Computed values

PBE gives TaLi2SbN4 in C2/m a volume of 11.2 Å³ per atom. PBEsol predicts that FeBiO3 in R3c (spins alternating (0001) planes) has a largest local magnetic moment (spin contribution) of 3.456 Bohr magnetons. In experiments on FeBiO3 (rhombohedrally distorted perovskite, R3c), the ordered moment is 4.11 μB (single crystal, for Fe). r2SCAN predicts that Co2Ru2WTa in Imm2 has an electronic density of states near the Fermi level (within about 0.2 eV) of 0.956 states/eV per atom, a spin polarization near the Fermi level of -3.47 % and a largest local magnetic moment (spin contribution) of 1.548 Bohr magnetons. revPBE gives NbCrC2 in P4/mmm an electronic density of states near the Fermi level (within about 0.2 eV) of 0.534 states/eV per atom, an average Fermi velocity of 3.300 10⁵ m/s, a spin polarization near the Fermi level of 41.18 %, a Hill-averaged shear modulus GH of 165.1 GPa, a VRH-averaged elastic modulus E of 405.0 GPa and an elastic modulus C11 of 487.2 GPa. PBEsol predicts that RuCoNiSi6 in Imm2 (at 4 GPa) has a distance from nickel to the furthest atom in its first coordination sphere of 2.331 angstrom and a volumetric strain of -2.064 %. PW91 predicts that 3C-SiC in F-43m (at 2.5 GPa) has a total (electronic + ionic) dielectric constant of 10.2. As measured, SiC (3C, F-43m) at ambient pressure has a static permittivity of 9.7 (300 K). PBEsol gives Cu2Mn3VO8 in R-3m a ρ_calc of 5.688 g/cm3, a ⟨dNN⟩ of 1.942 angstrom, a lattice parameter a of 5.753 angstrom, a cell parameter along the c axis of 14.38 angstrom and a mean bond length between the Cu site and its 4 nearest neighbours of 1.962 angstrom. PBEsol gives a sheet of VS2 a workfunction of 5.50 eV. r2SCAN gives Y2O3 in P-421c (+1.6% biaxial strain in the (110) plane) a volume of 18.2 Å³ per atom. Experimentally, unstrained Y2O3 (Ia-3) has a volume of 14.87 Å³/atom (diffraction). BLYP gives ordered Hg0.8Zn0.2Te in R3m a volume of 37.9 Å³ per atom. PBE+D3(BJ) predicts that ordered In0.75Ga0.25Se in P3m1 (-2% uniaxial strain along [11-20]) has a lattice parameter a of 3.951 angstrom, a cell parameter along the c axis of 16.62 angstrom, a ρ_calc of 5.467 g/cm3, a ⟨dNN⟩ of 2.603 angstrom, a d_min(Ga–first shell) of 2.522 angstrom and a distance from gallium to the furthest atom in its first coordination sphere of 2.617 angstrom. PBE+rVV10L predicts that ordered Hf0.5Ti0.5 in Cmmm has a volume of 19.6 Å³ per atom. PBE predicts that ordered SnS0.5Te0.5 in P4/mmm has a volume of 29.3 Å³ per atom. MEAM (force field) gives B1 AlN (+1% biaxial strain in the (111) plane) a volume of 8.7 Å³ per atom. When unstrained AlN (P63mc) is measured, the volume is 10.43 Å³/atom (diffraction). LDA gives Ti4ZrSe10 in P-3m1 (remark: doubtful: it includes the strain energy of another functional's geometry) a formation energy of -1.18 eV atom⁻¹. PBEsol predicts that AlTiN2 in P4/mmm has a volume of 8.9 Å³ per atom.